Q: What does HSE06@PBE give for the (10-10) surface of LiCaP [P-62m] (18.0 Å film)?
A: The electron affinity is 1.68 eV.

Task: estimate the DFT-HSE06 result for Al_Si in chalcopyrite MgSiN2 [I-42d] (12.5% Al-doped) (remark: doubtful).
Answer: net spin moment of the cell 1 μB

Q: What does TPSS give for W_Mo (next to 3 C and 3 N) in Cr2Mo2CN3 [P3m1] (25% W-doped)?
A: The density of states within about 0.4 eV of the Fermi level is 0.494 states/eV per atom.

Task: estimate the DFT-r2SCAN result for Ru2P(111) surface [Fm-3m] (15.8 Å thin film).
Answer: work function 4.69 eV

Q: What does DFT-PBE give for hübnerite (WMnO4)?
A: The largest spin moment on one atom is 4.857 μB.
When it is measured, the ordered moment is 4.6 μB (for Mn, at a low temperature, by neutron powder diffraction, on a polycrystal).

Task: estimate the HSEsol result for ordered Hf0.5Ti0.5O2(010) surface [P21/m] (7.3 Å thin film) (remark: doubtful: the cells may differ in a second way, such as a distortion that only some of them made, so their differences needn't come from the stated change).
Answer: computed smallest direct gap 5.076 eV

Task: estimate the DFT-PBE result for E-phase NiTiSi.
Answer: density of states within about 0.4 eV of the Fermi level 0.534 states/eV per atom

Task: estimate the revPBE result for CuAu-ordered GaAs0.5P0.5.
Answer: bulk modulus 67 GPa

Q: What does DFT-r2SCAN give for Mg3ZnIn2 [Amm2]?
A: The density of states within about 0.4 eV of the Fermi level is 0.361 states/eV per atom and the energy of mixing from MgIn and MgZn in the P-6m2 structure is 6.803 meV/atom.

Task: estimate the DFT-r2SCAN result for Sb_Mg in zinc-blende MgTe (12.5% Sb-doped).
Answer: net spin moment of the cell 1 μB and largest spin moment on one atom 0.293 μB

Q: What does DFT-PBE give for V_Ge^0 in ZnGeNAs [P3m1] (36-atom supercell, elemental reference states)?
A: The formation energy is 2.73 eV.

Q: What does SevenNet-0 (machine-learned potential) give for NiAl [R-3m]?
A: The volume is 12.5 Å³/atom.
In experiments on NiAl (Pm-3m), the volume is 11.96 Å³/atom (diffraction).